Formula, Symmetry, System, observed, Method, Remark, Theoretical direct band gap [eV]
MgO, Fm-3m, -, band gap = 7.83 eV (rock salt), revPBE, -, 4.912
HgZnPI, Pmm2, +2% biaxial strain in the (001) plane, -, GW (G₀W₀@PBE), -, 2.035
GeS (germanium monosulfide), -, ultrathin sheet, -, PBEsol, doubtful: it relaxed to a cell whose proportions differ from the given one's by over 8%, 1.387
LaLuV2O8, #119, -, -, PBE+U, -, 3.272
Sn2SSe3, P-3m1, at 1.5 GPa, -, MS2, -, 1.265
Pb2SnTiO6, #87, -, -, r²SCAN0, -, 4.689
3R-WS2, R3m, -, "smallest direct gap = 2.06 eV (3R, 77 K, A exciton transition energy, exciton binding not added)", RPBE, -, 1.880
GaAl5As6, #8, -, -, HSE06@PBE, -, 2.202
Cs3AuS, P63/mmc, -, -, HSE06@PBE, -, 2.721
CdAs2 (cadmium diarsenide), #98, -, -, r²SCAN, -, 1.168
SnSi7, P-43m, +0.5% biaxial strain in the (001) plane, -, GW (G₀W₀@PBE), -, 0.601
Li2Cu2SeTe, #99, -, -, r²SCAN, -, 1.302